| Crystal | Symmetry | Case | Functional | Remark | Average volume per atom [A^3/atom] | lab value |
|---|---|---|---|---|---|---|
| VFeCoSn | No. 216 | - | r²SCAN-L | - | 13 | - |
| NbZr2C | No. 63 | - | DFT-PBEsol | - | 16 | - |
| Ba2MgAlBO6 | No. 160 | - | SevenNet-l3i5+D3(BJ) (machine-learned potential) | - | 14 | - |
| CrB-type TiB | - | - | HSEsol+SOC | - | 10 | TiB (Pnma): volume 10.67 Å³/atom (diffraction) |
| W2Nb5 | No. 166 | - | DFT-PBEsol | - | 17 | - |
| CsKSb2SSe3 | P1 | -0.75% biaxial strain in the (001) plane | DFT (LDA) | - | 32 | - |
| cubic GeTe | Fm-3m | - | PET-MAD-S 1.6 (machine-learned potential) | - | 27 | volume 27.27 Å³/atom (diffraction) |
| Ba2SrCa7Cd2 | No. 107 | - | PET-OMat-S (machine-learned potential) | - | 42 | - |
| Ti2RuZn | No. 123 | - | PET-OMat-S (machine-learned potential) | - | 15 | - |
| SrPt3P | P4mm | - | vdW-DF2 | - | 21 | - |
| SnS | No. 156 | -0.75% isotropic strain within the (0001) plane | DFT (LDA) | doubtful: it relaxed to a cell whose proportions differ from the given one's by over 8% | 24 | unstrained SnS (Pnma): volume 24.31 Å³/atom (diffraction) |
| BaPdNiSi | No. 160 | - | BEEF-vdW | - | 22 | - |